According to MACE-MPA-0 (machine-learned potential), SrZnPtO4 (space group P2/m) has a volume of 14.2 Å³ per atom.
At the GGA-PBEsol level, BeZn3S3Se (space group R3m) shows a volume of 18.7 Å³ per atom.
According to GGA-PBEsol, Pt2Te (space group P63/mmc) has a volume of 19.2 Å³ per atom.
According to optB88-vdW, Cs2GeF2Cl4 (space group I4/mmm) (at 2 GPa) has a volume of 24.5 Å³ per atom.
According to r²SCAN, Zr2Au2GaAl (space group P-6m2) has a volume of 18.3 Å³ per atom.
According to BLYP, K2GaCl5 (space group I4mm) has a volume of 33.7 Å³ per atom.
At the vdW-DF2 level, CdSnZn2Te4 (space group I-4) (+1.5% uniaxial strain along [001]) shows a volume of 38.4 Å³ per atom.
According to GGA-PBEsol, Mg2Sc2MoWO8 (space group C2/m) (at 15 GPa) (remark: not the ground state) has a volume of 10.5 Å³ per atom.
According to r²SCAN, TaIrNiZn (space group I-4m2) has a volume of 13.9 Å³ per atom.
According to r²SCAN, Cs4Si2As3P (space group Cm) has a volume of 35.5 Å³ per atom.
At the HSE level, ScInCO (space group R-3m) shows a volume of 13.8 Å³ per atom.
At the GGA-PBEsol level, Rb2InBiI6 (space group R-3) (-1.2% biaxial strain in the (11-20) plane) shows a volume of 45.9 Å³ per atom.
At the HSE06+D3(BJ) level, Cd5HgS6 (space group P1) shows a volume of 20.7 Å³ per atom.
At the MS1 level, AgGaSiSe4 (space group I-4) shows a volume of 25.1 Å³ per atom.
According to MACE-MPA-0+D3(BJ) (machine-learned potential), cubic monocalcium silicate perovskite (+1% uniaxial strain along [001]) has a volume of 9.2 Å³ per atom. As measured, unstrained CaSiO3 (P-1) has a volume of 12.56 Å³/atom (diffraction).
According to r²SCAN, Al3P2As (space group Imm2) (-0.8% biaxial strain in the (001) plane) has a volume of 21.1 Å³ per atom.
At the DFT-LDA level, ScNi4Au (space group F-43m) shows a volume of 12.3 Å³ per atom.
At the PET-OMAD-S+D3(BJ) (machine-learned potential) level, wurtzite ZnS (space group P63mc) (-4.5% uniaxial strain along [1-100]) shows a volume of 18.4 Å³ per atom. When unstrained ZnS (P63mc) is measured, the volume is 19.81 Å³/atom (diffraction).
At the GGA-PBEsol level, MgHgSn2AsP3 (space group P1) shows a volume of 25.6 Å³ per atom.
At the MACE-MPA-0 (machine-learned potential) level, Ca2AlGaTa2O10 (space group C2) shows a volume of 13.3 Å³ per atom.
At the PET-MAD-S 1.6 (machine-learned potential) level, TiPtSi (space group F-43m) (+1% biaxial strain in the (001) plane) shows a volume of 17.0 Å³ per atom.
According to SevenNet-l3i5 (machine-learned potential), TaSiC2 (space group P63mc) has a volume of 12.4 Å³ per atom.
According to DFT-LDA, Ga4PN2Sb (space group P-4m2) has a volume of 16.8 Å³ per atom.
At the r²SCAN level, Y2Ag2SeS3 (space group Cm) shows a volume of 24.2 Å³ per atom.
According to PET-MAD-S 1.6 (machine-learned potential), MgCu2SiS4 (space group Pmn21) (+1% biaxial strain in the (001) plane) has a volume of 18.9 Å³ per atom. Experimentally, unstrained MgCu2SiS4 (Pmn21) has a volume of 18.83 Å³/atom (293 K, diffraction).
According to r2SCAN-L, Fr3CsPt2H4 (space group Amm2) (+3% biaxial strain in the (100) plane) has a volume of 28.8 Å³ per atom.
According to optB88-vdW, WMoS2Se2 (space group P-6m2) has a volume of 19.7 Å³ per atom.
According to DFT-LDA, CsAu (space group Fm-3m) has a volume of 41.2 Å³ per atom. Measurements on CsAu (Pm-3m) find a volume of 38.60 Å³/atom (293 K, diffraction).
At the r²SCAN level, CuTaN2 (copper tantalum nitride) (space group R-3m) shows a volume of 10.7 Å³ per atom. Measurements on it find a volume of 12.38 Å³/atom (293 K, diffraction).
According to r²SCAN, InAl4BP6 (space group P3m1) has a volume of 19.9 Å³ per atom.
According to GGA-PBEsol, changchengite (IrBiS) has a volume of 19.2 Å³ per atom.
At the PET-OMat-S+D3(BJ) (machine-learned potential) level, ordered Ba0.5Ca0.5As (space group P-6m2) (+2% uniaxial strain along [1-100]) shows a volume of 31.0 Å³ per atom.